Computed values

Mg3ZnSeTe3 (#8) (-0.75% biaxial strain in the (100) plane) was studied in DFT-r2SCAN, where its energy relative to the unstrained cell equals 0.856 meV/atom and its mean in-plane stress, positive in tension equals -0.605 GPa.
B4PAs2Sb (#25) was studied in GFN1-xTB (tight binding), where its bulk modulus equals 150 GPa.
Within AM05, GaIn2AlN4 (#82) (remark: doubtful: it includes the strain energy of another functional's geometry) is found to have an energy of formation of -0.53 eV per atom.
In experiments on BaAuSb (P63/mmc), the volume is 30.23 Å³/atom (diffraction). Within PET-MAD-S 1.6 (machine-learned potential), BaAuSb (#109) is found to have a volume of 31.4 Å³ per atom.
TaNb2Ga (#123) was studied in PET-OMAD-S (machine-learned potential), where its energy of formation equals -0.18 eV per atom.
Cd2HgS2Te (Imm2) was studied in DFT-r2SCAN (remark: doubtful), where its hole mass (harmonic mean over directions) equals 0.175 m_e.
Within MS-PBEl, CaCdMgSi2 (#119) is found to have an energy of formation of -0.21 eV per atom.
LiCd2GaSe4 (I-4) was studied in DFT-PBEsol, where its elastic Debye temperature equals 205.5 K.
Within r2SCAN+D3(BJ), lithium niobate-type zinc metagermanate (-1% uniaxial strain along [11-20]) is found to have a mean electronic relative permittivity of 4.274 and a long-wavelength refractive index (mean over directions) of 2.067.
Within PET-MAD-S 1.6 (machine-learned potential), CsRbTe (#129) is found to have an elastic constant C44 of 5.71 GPa, a Poisson's ratio (Hill average) of 0.273, a longitudinal speed of sound in a polycrystal of 2.404 km/s, a transverse speed of sound in a polycrystal of 1.344 km/s and an elastic Debye temperature of 116.7 K.
Within DFT-r2SCAN, BaSr2SnO (#123) is found to have a volume of 29.2 Å³ per atom.
Within DFT-HSE06, Ca2Pd2Si (#71) is found to have a calculated band gap of 0.00 eV.